DFT results

tetragonal CaF2 in P4/mmm, #123 | HSE06@PBE | calculated smallest direct gap 8.409 eV; vs observed: CaF2 (Fm-3m): smallest direct gap 12.1 eV (far-UV reflectance)